Simulation summary

| Compound | Space group | Case | expt. | Theory | Result |
|---|---|---|---|---|---|
| Pt3Pd2In | #70 | under biaxial strain of -3% in the (001) plane | - | TASK | electronic DOS in a window of about ±0.4 eV centered on the Fermi energy 0.750 states/eV per atom |
| YMn3Ga9 | #12 | under uniaxial strain of +3% in the [001] direction, other dimensions fixed | - | DFT-PBEsol | electronic DOS in a window of about ±0.4 eV centered on the Fermi energy 0.636 states/eV per atom; spin polarisation of the electronic states near the Fermi level -16.59 %; maximum site-projected spin moment 1.878 Bohr magnetons; σ (uniaxial, tension positive) 4.697 GPa |
| CoGa2O6 | #58 | non-spin-polarized | - | BEEF-vdW | electronic DOS in a window of about ±0.4 eV centered on the Fermi energy 0.941 states/eV per atom |
| Ba3Bi2O7 | #139 | under biaxial strain of +3% in the (001) plane | - | WC | electronic DOS in a window of about ±0.4 eV centered on the Fermi energy 0.157 states/eV per atom |
| WSi2 | Pnma | -1.6% biaxial strain in the (001) plane | - | r2SCAN+rVV10 | electronic DOS in a window of about ±0.4 eV centered on the Fermi energy 0.094 states/eV per atom |
| UCo2Ni2In | #115 | - | - | hybrid DFT (HSE06) | electronic DOS in a window of about ±0.4 eV centered on the Fermi energy 0.536 states/eV per atom |
| chromium monoselenide | #63 | - | CrSe (P63/mmc): ordered moment 2.9 μB (powder, for Cr, in the basal plane, neutron diffraction) | DFT (r2SCAN) | electronic DOS in a window of about ±0.4 eV centered on the Fermi energy 0.394 states/eV per atom; spin polarisation of the electronic states near the Fermi level 96.31 %; maximum site-projected spin moment 3.894 Bohr magnetons |
| Hf3NbO8 | #65 | - | - | optPBE-vdW | electronic DOS in a window of about ±0.4 eV centered on the Fermi energy 0.409 states/eV per atom |
| Pd9CoSn2 | #123 | - | - | DFT-PBEsol | electronic DOS in a window of about ±0.4 eV centered on the Fermi energy 0.872 states/eV per atom; spin polarisation of the electronic states near the Fermi level -32.12 %; maximum site-projected spin moment 2.136 Bohr magnetons |
| ordered Mo0.5W0.5TlO4 | #47 | - | - | DFT (r2SCAN) | electronic DOS in a window of about ±0.4 eV centered on the Fermi energy 0.283 states/eV per atom; energy relative to the ordered Immm structure 13.46 meV atom⁻¹ |
| Ga7N6Sb | #160 | - | - | DFT-PBEsol | electronic DOS in a window of about ±0.4 eV centered on the Fermi energy 0.096 states/eV per atom |
| Co7Ni5 | Pmm2 | +1% uniaxial strain along [001] | - | HISS | electronic DOS in a window of about ±0.4 eV centered on the Fermi energy 0.246 states/eV per atom; spin polarisation of the electronic states near the Fermi level -12.36 %; maximum site-projected spin moment 2.316 Bohr magnetons |
| PtGeNiSi3 | Pm | on the lattice of PtPdNiSi3 | - | r2SCAN+rVV10 | electronic DOS in a window of about ±0.4 eV centered on the Fermi energy 0.290 states/eV per atom |
| BaIrRhO6 | P-31m | - | - | DFT-PBEsol | electronic DOS in a window of about ±0.4 eV centered on the Fermi energy 0.644 states/eV per atom; spin polarisation of the electronic states near the Fermi level -0.18 %; maximum site-projected spin moment 0.027 Bohr magnetons; energy relative to the ordered P312 structure 16.52 meV atom⁻¹ |
| MnRh | #221 | ↑↑↓ spin order | MnRh (tetragonal CuAu (L1_0) type, P4/mmm): ordered moment 2.3 μB (for Mn, 77 K, neutron diffraction) | PBEsol+SOC | electronic DOS in a window of about ±0.4 eV centered on the Fermi energy 0.985 states/eV per atom; maximum site-projected spin moment 3.452 Bohr magnetons; largest single-atom μ_orb (magnitude) 0.025 Bohr magnetons; energy difference ΔE with respect to the FM-initialised solution 2.451 meV per Mn atom |
| Cr3MnSe8 | #166 | under biaxial strain of -1.5% in the (0001) plane | - | vdW-DF2 | electronic DOS in a window of about ±0.4 eV centered on the Fermi energy 0.517 states/eV per atom; spin polarisation of the electronic states near the Fermi level 65.17 %; maximum site-projected spin moment 2.929 Bohr magnetons |
| In4GaAlN3As3 | #8 | - | - | hybrid DFT (HSE06) | electronic DOS in a window of about ±0.4 eV centered on the Fermi energy 0.104 states/eV per atom |
| Ta8Nb3 | C2/m | at 3 GPa | - | DFT (r2SCAN) | electronic DOS in a window of about ±0.4 eV centered on the Fermi energy 1.274 states/eV per atom |
| SbAl4BAs6 | P3m1 | - | - | OFR2 | electronic DOS in a window of about ±0.4 eV centered on the Fermi energy 0.346 states/eV per atom |
| RuCrSb2 | #26 | two-up, two-down spin sequence | - | WC | electronic DOS in a window of about ±0.4 eV centered on the Fermi energy 0.717 states/eV per atom; maximum site-projected spin moment 2.503 Bohr magnetons |
| Mg2NiAu3Zn10 | #8 | - | - | DFT-PBEsol | electronic DOS in a window of about ±0.4 eV centered on the Fermi energy 0.305 states/eV per atom |
| FeNi7B4 | Cmm2 | +4.5% shear strain between [001] and [010] | - | DFT (r2SCAN) | electronic DOS in a window of about ±0.4 eV centered on the Fermi energy 0.626 states/eV per atom; spin polarisation of the electronic states near the Fermi level -17.71 %; maximum site-projected spin moment 2.424 Bohr magnetons |
| Hf9Ni11 | #87 | - | - | DFT-PBEsol | electronic DOS in a window of about ±0.4 eV centered on the Fermi energy 0.685 states/eV per atom |
| Pd2As | #36 | (001) in-plane biaxial strain of -3.6%, no out-of-plane cell relaxation | - | DFT-PBEsol | electronic DOS in a window of about ±0.4 eV centered on the Fermi energy 0.311 states/eV per atom; strain energy 48.18 meV atom⁻¹; average in-plane stress (tensile positive) -15.70 GPa |